Simulation summary

GFN1-xTB (tight binding) run on Ag in Fm-3m finished: average volume per atom = 18.9 Å^3/atom [experimental value: volume 16.87 Å³/atom (diffraction)]
LDA run on orthorhombic Si2TaTi in Cmmm finished: average volume per atom = 14.6 Å^3/atom
PBEsol run on rhombohedral O6SiTiZn2 in R3 finished: average volume per atom = 9.3 Å^3/atom
r²SCAN run on hexagonal ordered Pt2Ge1.5Si1.5 in P-6m2, uniaxial [11-20] strain of +3% finished: average volume per atom = 16.9 Å^3/atom
PET-MAD-S 1.6 (machine-learned potential) run on orthorhombic CHf2N in Pmmn finished: average volume per atom = 12.1 Å^3/atom
PET-OMat-S (machine-learned potential) run on orthorhombic Fe2NiPt in Pmmm finished: average volume per atom = 12.7 Å^3/atom
PBEsol run on alpha-LiFeO2-type InLiO2, +2.4% equibiaxial strain in (001) finished: average volume per atom = 11.1 Å^3/atom
SevenNet-l3i5 (machine-learned potential) run on VFe2Al in Fm-3m, -2% biaxial strain in the (110) plane finished: average volume per atom = 11.4 Å^3/atom